formula	symmetry	system	theory	remark	result	measured
YAu2InAl	P4/nmm	-	LDA	doubtful: it includes the strain energy of another functional's geometry	formation energy from the elements -0.62 eV/atom	-
NbAu6Ag	C2/m	under uniaxial strain of -1.2% in the [001] direction	PET-MAD-S 1.6 (machine-learned potential)	-	strain energy per atom 0.403 meV per atom; uniaxial stress (+ tensile, − compressive) -0.587 GPa	-
HfTi2C	Cmmm	-	PET-OMat-S (machine-learned potential)	without LO-TO splitting	ω_max(Γ) 623 cm⁻¹	-
MgAl2GeO6	R3	using the MgAl2SnO6 cell parameters	r2SCAN	-	average electron effective mass 0.38 m₀	-
Sr3Ag4Si2	C2/m	-	PBEsol	-	density of electronic states g(E) within roughly 0.2 eV on either side of the Fermi level 0.489 states/eV per atom	-
Sn3S2Se	C2/c	-	LDA	-	formation energy from the elements -0.57 eV/atom	-
SrAuZnAs2	I-4m2	-	MS-B86bl	-	density of electronic states g(E) within roughly 0.2 eV on either side of the Fermi level 0.328 states/eV per atom	-
Bi2CN2O2	P-3m1	-	HSE06	-	strong-absorption edge at α = 10 × 10⁴ cm⁻¹ 3.418 eV; reflectance R at λ = 589 nm 18.72 %; refractive index at 589 nm 2.525; k (589 nm) 0.000; refractive index at 193 nm 2.652; k (193 nm) 1.965	-
VMoF6	R-3	-	PBEsol	-	volume 13.2 Å3/atom	-
LiAgIn2Se4	Fmm2	-	HSE06	-	calculated energy gap 1.54 eV	-
H2Zn2O3	P-3m1	-	BEEF-vdW	-	shear modulus (VRH average) 19.97 GPa; VRH-averaged elastic modulus E 51.42 GPa; elastic stiffness constant C11 143.3 GPa; elastic stiffness constant C12 75.06 GPa; elastic stiffness constant C13 8.13 GPa	-
Co5Al6	Immm	under uniaxial strain of +0.8% in the [100] direction	LDA	-	calculated energy gap 0.00 eV	-
HfMoPtS6	P3m1	-	rev-vdW-DF2	-	formation energy from the elements -0.93 eV/atom	-
TaTe2	Pa-3	-	optB88-vdW	-	density of electronic states g(E) within roughly 0.4 eV on either side of the Fermi level 1.278 states/eV per atom; energy relative to the 1T phase 365.4 meV per atom	-
Y3LuTe2SeS	Pm	-	MACE-MPA-0 (machine-learned potential)	-	formation energy from the elements -1.59 eV/atom	-
ordered Si0.5Ge1.5N2O	P1	(001) biaxial strain, ε = +4.5%	PBEsol	-	half-trace of the in-plane stress tensor (compression negative) 9.787 GPa	-
Cr5Mo2	I4/mmm	-	PBEsol	-	volume 12.4 Å3/atom	-
GeSiC	Ima2	at p = 1.5 GPa	HSE06	-	density of electronic states g(E) within roughly 0.2 eV on either side of the Fermi level 0.296 states/eV per atom	-
NbMo2CrN4	P3m1	ordered P3m1 structure with 9% unlike-atom pairs	LDA	-	density of electronic states g(E) within roughly 0.4 eV on either side of the Fermi level 0.562 states/eV per atom	-
ScIrCoGe	F-43m	-	PBEsol	-	density of electronic states g(E) within roughly 0.2 eV on either side of the Fermi level 0.340 states/eV per atom; ⟨vF⟩ 4.240 10⁵ m/s; near-EF spin polarization 83.52 %; maximum site-projected spin moment 0.959 μB	-
ordered W0.5Mo0.5S0.5SeTe0.5	P3m1	(0001)-plane biaxial strain: +2%, cell clamped out of plane	r²SCAN+D3(BJ)	-	⟨dNN⟩ 2.564 Å; minimum first-shell coordination distance d_min of Se 2.546 Å; largest Se–ligand distance in the first coordination shell 2.550 Å	-
Pt5Al6	Immm	-	PBEsol	-	formation energy from the elements -0.93 eV/atom	-
GeSn2Se2Te	Fmm2	-	PET-OMat-S (machine-learned potential)	-	volume 27.9 Å3/atom	-
Co3CuAl3	R3m	under uniaxial strain of +3% in the [0001] direction	EAM (force field)	doubtful: it relaxed to a cell whose proportions differ from the given one's by over 8%	strain energy per atom 4.712 meV per atom; uniaxial stress (+ tensile, − compressive) 3.566 GPa	-
BiSeI	P21/m	-	RPA@r²SCAN	-	formation energy from the elements -0.52 eV/atom	BiSeI (Pnma): formation enthalpy = -102.4 kJ/mol (powder, 298 K, EMF with an ionic-liquid electrolyte)
ST12 Ge	-	-	LDA	-	volume 20.2 Å3/atom	volume = 20.45 Å³/atom (diffraction)
La2NSF	C2/m	-	SG4	-	calculated lowest direct bandgap 2.304 eV	-
PbCd3Te4	R3m	-	LAK	-	hole effective mass (harmonic mean over directions) 0.620 m₀	-
K2NiF4-type Ca2GeO4	I4/mmm	-	TASK	-	average electron effective mass 0.49 m₀	-
SrMoS4	I41/amd	(001)-plane biaxial strain: +4.5%, cell clamped out of plane	r2SCAN	-	average electron effective mass 0.69 m₀	-
Co4Ni3Ga	I4/mmm	-	PBEsol	-	density of electronic states g(E) within roughly 0.2 eV on either side of the Fermi level 1.182 states/eV per atom; near-EF spin polarization -64.71 %; maximum site-projected spin moment 1.461 μB; orbital magnetic moment of the most magnetic element 0.080 μB	-
WCo2Zn	P4/mmm	(001)-plane biaxial strain: -2.4%, cell clamped out of plane	r2SCAN	-	density of electronic states g(E) within roughly 0.2 eV on either side of the Fermi level 0.591 states/eV per atom; ⟨vF⟩ 4.746 10⁵ m/s; strain energy per atom 24.30 meV per atom; half-trace of the in-plane stress tensor (compression negative) -14.38 GPa	-